At the GGA-PBEsol level, half-Heusler CuMgSb shows a cell volume per atom of 19.5 Å^3/atom. In the lab, it shows a volume of 19.55 Å³/atom (diffraction).
According to PET-OMAD-S (machine-learned potential), Al₃Sc₃YN₇ (R3m) (remark: without LO-TO splitting) has an ω_max(Γ) of 711 cm⁻¹.
According to HSE06@PBE, NaCl (uniaxial [111] strain of -3%) has a calculated minimum direct band gap of 6.431 eV. Measurements on unstrained NaCl (cubic, Fm-3m) find a band gap of 8.8 eV.
At the RPBE level, FePtNi2 (P3m1) shows an average DOS within approximately ±0.2 eV of the Fermi level of 1.217 states/eV per atom, a mean Fermi speed of 2.566 10⁵ m/s, a near-EF spin polarization of -69.31 % and a largest local spin magnetic moment μ_spin of 2.834 Bohr magnetons.
At the GFN1-xTB (tight binding) level, Ge₈SiC (Imm2) shows a cell volume per atom of 21.6 Å^3/atom.
At the SevenNet-0 (machine-learned potential) level, ZnY₄As₄O (P4̄3m) shows an incompressibility of 60 GPa.
According to GGA-PBEsol, ordered Hg₀.₅Mg₀.₅Se (P3m1) (remark: doubtful: the gap is so narrow that the bands may be inverted) has a mh* (harmonic average over directions) of 0.106 m_e.
According to HSE, rock-salt ZnO (Fm-3m) (+0.5% biaxial strain in the (001) plane) has a calculated minimum direct band gap of 3.863 eV. Experimentally, unstrained ZnO (adamantine, P63mc) has a band gap of 3.3 eV (300 K).
According to HSE, vacancy-ordered double perovskite SnCs₂I₆ (uniaxial [001] strain of -1%) has a calculated minimum direct band gap of 0.964 eV.
According to PBEsol+D3(BJ), Na₂HCl (R3̄m) has a lowest q = 0 optical phonon frequency ν_opt (minus sign if imaginary) of 143.6 cm⁻¹ and a mean electronic dielectric constant ε∞ of 2.903.
According to PET-OMat-S (machine-learned potential), CoNi4Cu5 (P-6m2) (-1.5% biaxial strain in the (0001) plane) has an energy relative to the unstrained structure of 6.530 meV atom⁻¹ and a mean in-plane normal stress in the tension-positive convention of -6.413 GPa.
According to r²SCAN, PtIrCoRuSi₈ (Pmm2) (-2.4% (001) biaxial strain) has a cell volume per atom of 14.4 Å^3/atom.
At the GGA-PBEsol level, YVO3 (Imma) (-1% uniaxial strain along [010]) shows an average DOS within approximately ±0.2 eV of the Fermi level of 0.540 states/eV per atom, a near-EF spin polarization of 98.01 %, a largest local spin magnetic moment μ_spin of 1.758 Bohr magnetons, an energy relative to the unstrained structure of 0.856 meV atom⁻¹ and a uniaxial stress σ (positive in tension) of -2.152 GPa. In the lab, unstrained YVO3 (low-temperature perovskite phase (below 75 K), Pnma) shows an ordered moment of 1.72 μB (single crystal, for V, neutron diffraction magnetic refinement).
According to TPSS, an isolated sheet of AuBr (in-plane uniaxial ε = +6%, ⊥ shortest lattice translation) has an electron affinity of 3.25 eV.
At the GGA-PBEsol level, Zn₂MgO₃ (Imm2) shows a cell volume per atom of 11.8 Å^3/atom.
At the GGA-PBE level, NbTaY₂O₈ (C2) (-1.2% (010) biaxial strain) shows a mh* (harmonic average over directions) of 1.865 m_e.
According to GGA-PBEsol, GeSiN2O (Cm) (-2.4% uniaxial strain along [001]) has an a-axis lattice constant of 5.649 Å, a unit cell dimension b of 9.146 Å, a lattice constant c of 4.874 Å, a D_calc of 3.818 g cm⁻³, an avg. NN distance rNN of 1.709 Å and a minimum distance from Si to its nearest neighbors of 1.638 Å.
At the GGA-PBE level, Ga₃GdO₆ (Cm) (+1.2% (001) biaxial strain) shows a cell volume per atom of 12.8 Å^3/atom.
At the GGA-PBEsol level, ordered InP₀.₅As₀.₅ (P4̄m2) (at 4 GPa) shows a calculated band gap Eg of 0.22 eV.
According to RPBE, Ge5Si7 (Cm) (remark: doubtful: it includes the strain energy of another functional's geometry) has a formation energy from the elements of 0.04 eV atom⁻¹.
According to PET-OMat-S (machine-learned potential), Al₂SrTe₄ (I422) has a formation energy from the elements of -0.84 eV atom⁻¹.
According to GGA-PBE, PdNiAu2Sn4 (P-3m1) (+2.4% biaxial strain in the (0001) plane, other dimensions held) has an average DOS within approximately ±0.2 eV of the Fermi level of 0.462 states/eV per atom.
According to GGA-PBEsol, Ti3NbN4 (R-3m) (+4.5% biaxial strain in the (0001) plane) has an average DOS within approximately ±0.4 eV of the Fermi level of 0.456 states/eV per atom, an energy relative to the unstrained structure of 58.92 meV atom⁻¹ and a mean in-plane normal stress in the tension-positive convention of 20.68 GPa.
At the r²SCAN level, Zr₅C₂N₃ (C2/m) (uniaxially strained by +1.5% along [100], zero transverse strain) shows a calculated band gap Eg of 0.00 eV.